Computed values

1. Na3BiCl6 (R-3): r2SCAN shifted to the HSE06 gap + SOC onset of direct absorption at 1 per μm 4.03 eV, calculated onset above band gap 0.19 eV, onset of direct absorption at 10 per μm 4.03 eV, direct absorption at 589 nm 0.00 per μm, efficiency of an ideal solar cell 0.5 μm thick by direct absorption 0.0 %
2. Zr4RhAg (P4/mmm, no. 123): r2SCAN unscreened plasma energy of free electrons 3.62 eV, least unscreened plasma energy over polarisations 2.70 eV, lowest plasmon 12.70 eV, plasmonic quality −ε1/ε2 at 633 nm 0.01, sunlight absorbed by an opaque piece 40 %, daylight through a 10 nm film 18 %
3. Na3PtSb2 (Immm, no. 71): r2SCAN+rVV10 nearest neighbours (Pt–Sb) 2.67 Å, nearest neighbours (Na–Pt) 3.11 Å, nearest neighbours (Na–Sb) 3.20 Å
4. CaPd2Al3 (Cmcm, no. 63): r2SCAN plasma frequency 4.41 eV, rms Fermi velocity 5.85 ×10⁵ m/s, resistivity times mean free path 16.0 ×10⁻¹⁶ Ω m², lowest plasma frequency 3.78 eV, highest plasma frequency 4.73 eV, resistivity times mean free path along best axis 14.0 ×10⁻¹⁶ Ω m²
5. HgGe2Br4 (Cm, no. 8): r2SCAN+rVV10 mean electron mass 0.63 m_e
6. Ba2CeTaO6 (C2/m, no. 12): r2SCAN+U elastic constant (C44) 30.4 GPa, elastic constant (C55) 69.0 GPa, elastic constant (C66) 31.4 GPa, elastic constant (C15) 7.6 GPa, elastic constant (C25) -16.4 GPa, elastic constant (C35) -12.1 GPa
7. Ni2IrPd (R-3m), 193Ir Mössbauer spectrum: r2SCAN isomer shift against Ir metal (Ir) 0.67 mm/s
8. RuRhGaSi (F-43m): r2SCAN unscreened plasma energy of free electrons 4.14 eV, lowest plasmon 20.04 eV, sunlight absorbed by an opaque piece 47 %, daylight through a 10 nm film 27 %, mean interband ε2 from 800 to 2500 nm 25
9. RbNa2MnI6 (P1, no. 1): r2SCAN+U+rVV10 volume 38.9 Å³/atom
10. SrP4 (P21/c): r2SCAN+rVV10 shear modulus 20.0 GPa, Young's modulus 52.7 GPa, Poisson ratio 0.32, density 2.80 g/cm³, hydrostatic bulk modulus 47.3 GPa, universal anisotropy index 1.1
11. ilmenite-type CaSnO3: HSE06 calculated least direct gap 5.07 eV, calculated band gap with spin-orbit coupling 4.80 eV, calculated least direct gap with spin-orbit coupling 5.07 eV; vs measured: band gap = 4.4 eV (powder, optical absorption)
12. Y2RhGe3 (Pmm2, no. 25): r2SCAN mean Bader charge (Y) 1.74 e, mean Bader charge (Rh) -1.24 e, mean Bader charge (Ge) -0.75 e
13. CuZn2 (Pnma, no. 62): r2SCAN energy of formation -0.09 eV/atom; vs measured: CuZn2 (phase not stated): formation enthalpy = -10.4 kcal/mol (298 K)
14. Mn2P5O16 (P2/c, no. 13): r2SCAN+U bulk modulus 49 GPa
15. ZrFeGe3 (Pbcm): r2SCAN net moment 0.00 μB/atom
16. NaCeBr4 (C2/m, no. 12): r2SCAN+rVV10 electron mass within layers 17 m_e, electron density of states mass 18 m_e, effective density of conduction states at 300 K 2e+21 per cm³, distance to the next conduction band of its spin 0.04 eV, distance to the conduction bottom of the other spin 0.79 eV, hole density of states mass 22 m_e
17. SrPdPtP (Imm2, no. 44): r2SCAN resistivity times mean free path along worst axis 48.2 ×10⁻¹⁶ Ω m²
18. CdO (P42/mnm, no. 136): r2SCAN shifted to the HSE06 gap refractive index at long wavelengths 2.26, electronic permittivity 5.12, refractive index at 589 nm 2.13, birefringence at long wavelengths 0.184, birefringence at 589 nm 0.067, onset of direct absorption at 1 per μm 1.12 eV; vs measured: CdO (Fm-3m): refractive index = 2.49 (at 671 nm, lithium light); CdO (cubic, Fm-3m): electronic permittivity = 5.3
19. K2Ag2TiTe4 (C222, no. 21): r2SCAN+rVV10 energy of formation -0.80 eV/atom
20. C15H18N4 (P-1): r2SCAN+rVV10 nearest neighbours (C–H) 1.08 Å, nearest neighbours (C–N) 1.33 Å, nearest neighbours (C–C) 1.36 Å
21. Li3Er3SnS8 (R-3m, no. 166): r2SCAN hole mass (in the ab plane) 2.0 m_e, hole mass (along c) 0.51 m_e
22. Hf6SnSb2 (P-62m), 121Sb Mössbauer spectrum: r2SCAN isomer shift against InSb (Sb) 2.60 mm/s, quadrupole coupling (Sb) -2.11 mm/s, field gradient Vzz (Sb) 4.82 ×10²¹ V/m², field gradient's asymmetry (Sb) 0.00
23. Mn12Fe17 (I-43m): r2SCAN volume 12.4 Å³/atom
24. GdTaSi (P4/nmm, no. 129), 155Gd Mössbauer resonance: r2SCAN isomer shift against a source in SmPd3 (Gd) 0.41 mm/s, quadrupole coupling (Gd) -3.54 mm/s, field gradient Vzz (Gd) -8.04 ×10²¹ V/m², field gradient's asymmetry (Gd) 0.00
25. BaPtBr4 (I-4m2, no. 119): r2SCAN+rVV10 electrons per atom (filled shells, Ba 5p) 6.0, band centre from the valence band top (filled shells, Ba 5p) -12.11 eV, electrons per atom (filled shells, Pt 5d) 8.8, band centre from the valence band top (filled shells, Pt 5d) -1.63 eV, electrons per atom (filled shells, Br 4p) 5.5, band centre from the valence band top (filled shells, Br 4p) -2.41 eV
26. C2H7O2N3 (P-1, no. 2): r2SCAN+rVV10 mean electron mass 3.50 m_e
27. BaCa2CoF8 (P2/m, no. 10): r2SCAN+U energy of formation -3.67 eV/atom
28. Rb2NaNp3O12 (R-3m): r2SCAN energy above hull 66 meV/atom, cohesive energy 5.33 eV/atom, density 5.62 g/cm³, formation energy with spin-orbit coupling -2.617 eV/atom
29. Zr2MnRu (P4/mmm, no. 123): r2SCAN field gradient Vzz (Zr) -5.08 ×10²¹ V/m², field gradient's asymmetry (Zr) 0.39, quadrupole coupling size (Zr) 21.6 MHz, highest NQR line (Zr) 6.30 MHz, field gradient Vzz (Mn) -0.65 ×10²¹ V/m², field gradient's asymmetry (Mn) 0.00
30. AgMg2Nb2O8 (P-1): r2SCAN electron mass (at 3° from [01−1]) 11 m_e, electron mass (at 22° from the normal to the bc plane) 38 m_e
31. Ta6NbW (Cmmm, no. 65): r2SCAN colour CIELAB (L*) 72, colour CIELAB (a*) 3, colour CIELAB (b*) -3, colour CIELAB (C*) 5
32. Y2NbPd9 (P4/mmm): r2SCAN energy of formation -0.74 eV/atom